Computed values

| crystal | space group | case | theory | remark | result | measured |
|---|---|---|---|---|---|---|
| (101) PdIn<sub>4</sub> surface | P4/nbm | 4.3 Å film | DFT-LDA | - | work function Φ 4.3 eV | - |
| La2Pt3AgSn4 | P-4m2 | Ge substituting for Sn (site 2 of 3), 1 in 16 | HSE06 hybrid DFT | - | energy of substitution 0.1 eV | - |
| Sc<sub>4</sub>Ni<sub>3</sub>PtSe<sub>14</sub> | R-3m | - | r2SCAN meta-GGA | - | computed band-gap energy 0.0 eV | - |
| TaMo | P4/nmm | (100) surface, 4.8 Å film | r2SCAN+SOC | - | work function Φ 3.8 eV | - |
| Ru<sub>2</sub>GeSi | Fm-3m | - | DFT-LDA | - | density of states N(E) averaged over approximately E<sub>F</sub> ± 0.4 eV 0.205 states/eV per atom | - |
| BaCaZn | C2/m | - | PET-MAD-S 1.6 (machine-learned potential) | - | modulus of rigidity (Hill average) 11.59 GPa; VRH-averaged elastic modulus E 28.87 GPa; ν (Hill average) 0.246; longitudinal sound speed in the polycrystalline material 3.133 km/s; polycrystalline shear wave velocity 1.818 km/s; Debye characteristic temperature from elastic data 178.1 K | - |
| LaPt<sub>2</sub>Ga | P6<sub>3</sub>/mmc | - | DFT (PBEsol) | without LO-TO splitting | highest phonon wavenumber at q = 0 (without LO–TO splitting) 194 cm^-1 | - |
| (110) TiPtAu surface | I4mm | 4.7 Å film | DFT (PBEsol) | - | density of states N(E) averaged over approximately E<sub>F</sub> ± 0.2 eV 0.828 states/eV per atom | - |
| BiSb2GaTe6 | Cm | sheet, 3 layers | PBEsol+D3(BJ) | - | computed lowest direct bandgap 0.419 eV | - |
| Sc<sub>5</sub>TiAs<sub>6</sub> | C2/m | - | HSE06 hybrid DFT | - | density of states N(E) averaged over approximately E<sub>F</sub> ± 0.4 eV 0.228 states/eV per atom | - |
| ilmenite-type SnTiO<sub>3</sub> | - | ultrathin sheet, 1 layer | HSE06 hybrid DFT | - | computed band-gap energy 3.3 eV | bulk SnTiO3 (R-3): band gap = 1.82 eV (powder, diffuse reflectance) |
| (100) InAl<sub>4</sub>P<sub>2</sub>As<sub>3</sub> surface | Imm2 | 4.0 Å film | r2SCAN meta-GGA | - | surface energy σ 0.7 J/m² | - |